Computed values

* ordered Mg0.25Zn0.75O (space group #38): PBE formation energy per atom -1.72 eV/atom
* Al2NP (space group #160): PBE (remark: doubtful: it includes the strain energy of another functional's geometry) formation energy per atom -0.67 eV/atom
* CuSb4AlTe8 (space group #12): rev-vdW-DF2 formation energy per atom -0.12 eV/atom
* ordered Cd0.5Zn0.5S0.5Se0.5 (space group #156): PBEsol formation energy per atom -0.62 eV/atom
* RuNiPtAl3 (space group C2/m): PBEsol formation energy per atom -0.80 eV/atom
* AlN (space group #216): r2SCAN formation energy per atom -1.61 eV/atom; vs experiment: AlN (P63mc): formation enthalpy -322 kJ/mol
* Ta2WSi6 (space group #21): PBEsol (remark: doubtful: it includes the strain energy of another functional's geometry) formation energy per atom -0.52 eV/atom
* Al2InGa3Sb6 (space group P31m): MACE-MPA-0 (machine-learned potential) formation energy per atom -0.16 eV/atom
* ordered Ta1.5Nb0.5O5 (space group #8): SevenNet-l3i5 (machine-learned potential) formation energy per atom -2.76 eV/atom
* Ga2Al2P3N (space group #42): PET-OMat-S (machine-learned potential) formation energy per atom -0.54 eV/atom
* Cu4Cd2Sn2Te7S (space group Cm): PBE+D3 (remark: doubtful: it includes the strain energy of another functional's geometry) formation energy per atom -0.12 eV/atom
* SnO2 (space group P42/nmc): SevenNet-0 (machine-learned potential) formation energy per atom -1.54 eV/atom; vs experiment: SnO2 (P42/mnm): formation enthalpy -577.6 kJ/mol, or -1.995 eV/atom (298 K)
* CsKPdF6 (space group #216): PET-MAD-S 1.6 (machine-learned potential) formation energy per atom -2.34 eV/atom
* Sn4GeC3 (space group #215): PBE formation energy per atom 0.79 eV/atom
* cubic BaF2: PBEsol (remark: doubtful: it includes the strain energy of another functional's geometry) formation energy per atom -3.86 eV/atom; vs experiment: formation enthalpy -1207.1 kJ/mol (298 K)
* Ge2Sb2Te5 (space group #8): PET-MAD-S 1.6 (machine-learned potential) formation energy per atom -0.05 eV/atom; vs experiment: Ge2Sb2Te5 (layered tetradymite-like, P-3m1): formation enthalpy -96.16 kJ/mol (298 K, silver-saturated, extrapolated from 455-505 K, EMF of galvanic cells)
* Si3C2Ge (space group P21): LDA formation energy per atom 0.15 eV/atom
* Li2Mg3As2Se (space group #123): PBE+D3(BJ) (remark: doubtful: it includes the strain energy of another functional's geometry) formation energy per atom -0.75 eV/atom
* GaAl2Sb3 (space group #156): LAK (remark: doubtful: it includes the strain energy of another functional's geometry) formation energy per atom -0.26 eV/atom
* Nb4V2C3N3 (space group #12): PBEsol formation energy per atom -0.88 eV/atom
* rock-salt InP (space group Fm-3m): MACE-MPA-0 (machine-learned potential) formation energy per atom 0.00 eV/atom; vs experiment: InP (F-43m): formation enthalpy -88.7 kJ/mol (298 K)
* InGaS2 (space group R3m), sheet, 1 layer: LDA formation energy per atom -0.64 eV/atom
* K3Sb (space group P63/mmc): PET-OMAD-S (machine-learned potential) formation energy per atom -0.41 eV/atom; vs experiment: formation enthalpy -45 kcal/mol (Na3Bi type, 298 K)
* L11 CoPt: PBE formation energy per atom -0.03 eV/atom; vs experiment: CoPt (P4/mmm): formation enthalpy -25 kJ/mol, or -0.13 eV/atom (thermochemical compilation)
* Sn3S2Se3Te (space group #8): PBE+D3(BJ) formation energy per atom -0.36 eV/atom
* Sb6SSe4Te4 (space group #8): r2SCAN+D3(BJ) formation energy per atom -0.22 eV/atom
* Sc3In2Ga3BAl3N12 (space group #143): r2SCAN formation energy per atom -1.02 eV/atom
* Bi3Se4 (space group R-3m): MACE-MPA-0 (machine-learned potential) (remark: doubtful: it includes the strain energy of another functional's geometry) formation energy per atom -0.34 eV/atom; vs experiment: formation enthalpy -204.5 kJ/mol (powder, 298 K, EMF of concentration cells)
* ordered NaTa0.5Nb0.5S3 (space group #146): MACE-MPA-0 (machine-learned potential) formation energy per atom -0.89 eV/atom
* YScInN3 (space group #107): PBE formation energy per atom -1.06 eV/atom
* Y2BiO2 (space group #139): rev-vdW-DF2 (remark: doubtful: it includes the strain energy of another functional's geometry) formation energy per atom -2.88 eV/atom
* ordered Sn0.5Ge0.5S (space group #26): LDA (remark: doubtful: it includes the strain energy of another functional's geometry) formation energy per atom -0.45 eV/atom